Benchmark for PtGeSe (Pca21)

### Density
| source | value | notes |
|---|---|---|
| HSE06+D3 | 10.88 g/cm³ | calculated |
| DFT-PBEsol | 10.57 g/cm³ | calculated |
| DFT-PBE | 10.09 g/cm³ | calculated |
| r2SCAN+rVV10 | 10.45 g/cm³ | calculated |
| HSEsol | 10.74 g/cm³ | calculated |
| DFT (r2SCAN) | 10.33 g/cm³ | calculated |
| r2SCANh | 10.44 g/cm³ | calculated |
| hybrid DFT (HSE06) | 10.48 g/cm³ | calculated |
| rev-vdW-DF2 | 10.22 g/cm³ | calculated |
| lab | 10.57 g/cm³ | X-ray density |
| lab | 10.52 g/cm³ | orthorhombic, X-ray density |

### Volume
| source | value | notes |
|---|---|---|
| HSEsol | 17.87 Å³/atom | calculated |
| PET-MAD-S 1.6 (machine-learned potential) | 18.64 Å³/atom | calculated |
| hybrid DFT (HSE06) | 18.3 Å³/atom | calculated |
| DFT-PBEsol | 18.22 Å³/atom | calculated |
| rev-vdW-DF2 | 18.78 Å³/atom | calculated |
| r2SCAN+rVV10 | 18.37 Å³/atom | calculated |
| HSE06+D3 | 17.63 Å³/atom | calculated |
| DFT-PBE | 19.01 Å³/atom | calculated |
| r2SCANh | 18.37 Å³/atom | calculated |
| PET-OMat-S (machine-learned potential) | 18.97 Å³/atom | calculated |
| DFT (r2SCAN) | 18.57 Å³/atom | calculated |
| lab | 18.24 Å³/atom | diffraction |